Calculated properties

- hexagonal zinc telluride in P63mc, +2.25% [1-100]/[11-20] shear strain: M08-SO calculated smallest direct gap 3.656 eV; vs experimental value: ZnTe (P63mc): band gap = 2.3 eV (nanostructure, micro-photoluminescence of single nanowires at room temperature)